{"compound": "SrAuO2", "space_group": "P4/mmm", "method": "r²SCAN", "compression modulus [GPa]": 111}
{"compound": "CrB-type VB", "space_group": "Cmcm", "system": "-1.2% biaxial strain in the (100) plane", "experiment": "unstrained VB (Cmcm): volume 9.16 Å³/atom (295 K, diffraction)", "method": "r2SCAN+D3(BJ)", "volume per atom [Å³/atom]": 8.7}
{"compound": "Y-Sc-Zn-Ni compound YScZnNi", "space_group": "F-43m", "method": "SevenNet-l3i5 (machine-learned potential)", "min. optical phonon freq. at Γ (imag. as negative) [1/cm]": 50.04}
{"compound": "InPS3Se", "space_group": "P1", "system": "-3% uniaxial strain along [001]", "method": "PBEsol+D3(BJ)", "calculated smallest valence-to-conduction band gap at the same k-point [eV]": 2.167}
{"compound": "Ca-Cu-In compound CaCu₄In", "space_group": "F-43m", "method": "r²SCAN", "average DOS within approximately ±0.2 eV of the Fermi level [states/eV per atom]": 0.453}
{"compound": "platinum(II) sulfide", "space_group": "P4₂/m", "system": "-0.75% biaxial strain in the (001) plane", "experiment": "unstrained PtS (P42/mmc): volume 18.36 Å³/atom (diffraction)", "method": "LDA", "volume per atom [Å³/atom]": 16.4}
{"compound": "gold mercury tin telluride (Au₂HgSnTe₄)", "space_group": "I-42m", "method": "PBEsol", "volume per atom [Å³/atom]": 32.5}
{"compound": "Mg-Hf-Ir-Tl compound MgHfIrTl", "space_group": "F-43m", "system": "on the lattice of MgHfIrAl", "method": "PBEsol+D3(BJ)-ATM", "remark": "without LO-TO splitting", "highest Γ-point phonon frequency [1/cm]": 327}